[PBEsol] vacancy-ordered double perovskite rubidium hexachloroplatinate(IV), Se on the Cl site, 16.7% Se-doped: net spin moment of the cell = 1 μB, largest spin moment on one atom = 0.490 μB
[PBE] cubic TaRuSb [F-43m], neutral antisite Sb on the Ru sublattice, 24-atom supercell, elemental reference states: formation energy = 7.4 eV
[PBE] trigonal MgCdZnO3 [P3m1], (11-20) surface plane, 4.7 Å thick layer: mean distance to the nearest neighbour = 1.945 Å, distance between the film's outermost nuclei = 3.744 Å, shortest distance between two atoms = 1.817 Å
[PBE] cubic MnPtSb [F-43m], neutral Mn vacancy, periodic cell with 24 atoms: mean outward shift of the defect site's first shell of neighbours = 0.073 Å, largest shift of a host atom = 0.073 Å
[PBE] orthorhombic ordered TiGa0.5Al0.5 [Pmmm], (110) surface plane, 11.6 Å thick layer: density of states within about 0.2 eV of the Fermi level = 1.105 states/eV per atom
[PBE] orthorhombic HfPtSi2 [Pmn2_1]: volume = 16 Å³ per atom
[HSE06@PBE] tetragonal Na2CdSnS4 [I-42m], (001) surface plane, 6.6 Å thick layer: calculated smallest direct gap = 1.451 eV
[r²SCAN] Ti2CN [R-3m], neutral Ti vacancy (next to 6 C), 32-atom cell, from the pure elements: formation energy = 7.7 eV
[LDA] cubic Zn3As2P4 [P-43m]: volume = 20 Å³ per atom
[r2SCAN+SOC] tetragonal ordered Hf0.25Ti0.75 [P4/mmm], (110) surface plane, 8.5 Å thick layer (remark: doubtful: it includes the strain energy of another functional's geometry): surface energy = 1.7 J/m²
[PW91] trigonal KAgBr2 [P-3m1]: hole mass (harmonic mean over directions) = 1.157 m_e
[LDA] rhombohedral SbGaSe2Te [R3m], sheet, 1L (remark: doubtful: it includes the strain energy of another functional's geometry): cleavage energy = 0.3 J/m²
[PBEsol] cubic Sr2FeH6 [Fm-3m], (111) surface plane, 8.6 Å thick layer (remark: doubtful): calculated band gap = 1.3 eV
[HSE06@PBE] wurtzite BP [P63mc], (11-20) surface, 14.4 Å film: calculated smallest direct gap = 2.002 eV; vs experiment: BP (F-43m): smallest direct gap = 4.25 eV (film, photo- and electroreflectance)
[r²SCAN] ScAg2, (001) film, ~14 Å thick: calculated band gap = 0.0 eV
[LDA] HfTeS2, sheet: density of states within about 0.4 eV of the Fermi level = 0.115 states/eV per atom